Computed values

Q: What does PBEsol give for tetragonal MoRu$_{3}$Al$_{2}$ intermetallic (space group P4/mmm)?
A: The volume is 13.6 Å³/atom.

Task: estimate the PBEsol result for monoclinic AuNa$_{4}$IBrCl (space group P2/m).
Answer: volume 26.7 Å³/atom

Task: estimate the PBEsol result for rhombohedral Hg$_{2}$Pb$_{2}$SeTe$_{3}$ (space group R-3m).
Answer: volume 28.8 Å³/atom

Q: What does rVV10 give for rock-salt PbSe (space group Fm-3m) (under biaxial strain of +0.5% in the (110) plane)?
A: The volume is 30.6 Å³/atom.
As measured, unstrained PbSe (Fm-3m) has a volume of 28.67 Å³/atom (298 K, diffraction).

Task: estimate the PBEsol result for hexagonal sodium arsenide (Na$_{3}$As) (space group P6$_{3}$/mmc).
Answer: volume 24.5 Å³/atom
When it is measured, the volume is 25.17 Å³/atom (diffraction).

Q: What does BEEF-vdW give for trigonal barium magnesium nitride (BaMg$_{2}$N$_{2}$) (space group P-3m1)?
A: The volume is 16.2 Å³/atom.

Task: estimate the mBEEF result for rutile RuO$_{2}$ (under biaxial strain of -0.75% in the (001) plane).
Answer: volume 10.3 Å³/atom
Experimentally, unstrained RuO2 (P42/mnm) has a volume of 10.46 Å³/atom (diffraction).

Q: What does SOGGA11 give for Sc2RuCo (space group Fm-3m)?
A: The volume is 16.5 Å³/atom.

Task: estimate the HSE06 result for TaCr2Mn (space group F-43m) (+1.2% biaxial strain in the (111) plane).
Answer: volume 12.8 Å³/atom

Task: estimate the r²SCAN result for PbSiS4 (space group I-4).
Answer: volume 26.5 Å³/atom

Q: What does HISS give for Be2Hg2STe3 (space group Pmm2)?
A: The volume is 25.7 Å³/atom.

Q: What does PET-OMAD-S (machine-learned potential) give for cubic tungsten selenide (WSe$_{3}$) (space group Pm-3m) (under biaxial strain of +1.6% in the (001) plane)?
A: The volume is 29.9 Å³/atom.